Calculated properties

Formula, Space group, Case, Method, Remark, Result, experiment
monoclinic Cu2MnSiS3Se, Cm, at a pressure of 2.5 GPa, HSE, -, calculated VBM–CBM gap 2.40 eV, -
rhombohedral NaYIn2I6, R3, -, r²SCAN, -, Voigt–Reuss–Hill shear modulus 4.18 GPa; VRH-averaged elastic modulus E 11.36 GPa; elastic stiffness coefficient c11 20.74 GPa; elastic stiffness coefficient c12 14.63 GPa; elastic stiffness coefficient c13 9.94 GPa, -
tetragonal Ag4Cl2IBr, I-4, -, DFT-LDA, -, volume per atom 27.4 Å3/atom, -
orthorhombic Ag2AuCu5, Amm2, at a pressure of 15 GPa, v2-sregTM, -, electronic density of states near the Fermi level (within about 0.2 eV) 0.272 states/eV per atom, -
orthorhombic UCo2Ni2In, C2221, -, r2SCAN+rVV10, -, electronic density of states near the Fermi level (within about 0.4 eV) 0.955 states/eV per atom; total-energy difference E − E(ordered Imm2) -5.926 meV/atom, -
rhombohedral WRu4NiAl2, R-3m, -, r2SCAN+SOC, -, electronic density of states near the Fermi level (within about 0.2 eV) 0.652 states/eV per atom, -
trigonal gallium(II) sulfide (GaS), P-3m1, -, revPBE0, -, calculated smallest direct gap 3.426 eV, "GaS (hexagonal, P63/mmc): smallest direct gap 3.05 eV"
orthorhombic In3GaAl2Sb6, Pmm2, -, r2SCAN+D3(BJ), doubtful: it includes the strain energy of another functional's geometry, formation energy from the elements -0.20 eV atom⁻¹, -
tetragonal Hf2OsIn, P4/mmm, constrained to the Hf2FeIn lattice, r²SCAN, -, bulk elastic modulus 174 GPa, -
Sr4MgS5, I4/mmm, -, AM05, -, harmonic average of the effective mass of holes over crystal directions 0.612 m₀, -
C7H7NO2S4, P21/c, at 1 GPa, HSE06+D3, -, effective mass of electrons 2.77 m₀, -
mitrofanovite Pt3Te4, -, -, r²SCAN, -, volume per atom 24.4 Å3/atom, volume 23.21 Å³/atom (diffraction)
orthorhombic V5PtC2, Immm, -, PET-MAD-S 1.6 (machine-learned potential), -, formation energy from the elements -0.56 eV atom⁻¹, -
YFe2Ge2, I4/mmm, -, GGA-PBEsol, doubtful: it relaxed to a cell whose proportions differ from the given one's by over 8%, formation energy from the elements -0.53 eV atom⁻¹, -
orthorhombic Ni2Fe3Co2, Imm2, -, MACE-MPA-0 (machine-learned potential), -, volume per atom 11.4 Å3/atom, -
orthorhombic Ru5Ir, Amm2, -, PET-OMat-S (machine-learned potential), -, Voigt–Reuss–Hill shear modulus 177.8 GPa; VRH-averaged elastic modulus E 447.4 GPa; polycrystalline Poisson's ratio ν (Hill average) 0.258; longitudinal wave speed cL in a polycrystal 6.261 km/s; vt (polycrystal) 3.575 km/s; Debye temperature from elastic constants 492.2 K, -
tetragonal Ti2Ir2Zn, P4/mbm, constrained to the Hf2Ir2Zn lattice, AM05, -, electronic density of states near the Fermi level (within about 0.2 eV) 0.836 states/eV per atom, -
CrCo4, I4/m, -, MEAM (force field), -, lowest Γ-point phonon frequency excluding acoustic modes (imaginary reported as negative) 165.4 cm-1, -
orthorhombic NiCo2CuSn2, Immm, -, GGA-PBEsol, -, formation energy from the elements 0.03 eV atom⁻¹, -
rhombohedral zinc selenide (ZnSe), R3m, -, HSE, -, elastic stiffness coefficient c13 35.32 GPa; elastic stiffness coefficient c33 118.0 GPa; elastic stiffness coefficient c44 24.58 GPa; polycrystalline Poisson's ratio ν (Hill average) 0.299; longitudinal wave speed cL in a polycrystal 4.405 km/s; vt (polycrystal) 2.358 km/s, "ZnSe (F-43m): Poisson's ratio 0.306 (polycrystal, ultrasonic pulse-echo overlap), longitudinal speed of sound 4.58 km/s, transverse speed of sound 2.46 km/s"
trigonal Cd3ZnS3Te, P3m1, -, Stillinger-Weber (force field), without LO-TO splitting, highest optical phonon frequency at Γ 439 cm-1, -
B4P3As, P3m1, -, PET-OMat-S (machine-learned potential), -, "elastic stiffness coefficient c44 124.5 GPa; polycrystalline Poisson's ratio ν (Hill average) 0.134; theoretical Vickers hardness (Hv, empirical model) 21.80 GPa; longitudinal wave speed cL in a polycrystal 9.795 km/s; vt (polycrystal) 6.369 km/s; Debye temperature from elastic constants 900.5 K", -
FeBi2, I4/mcm, spins up-down-up-down, r²SCAN, -, net magnetization 0.00 μB per atom, -
hexagonal tricobalt nitride, -, +1.6% (10-10) biaxial strain, EV93, -, net magnetization 0.76 μB per atom, -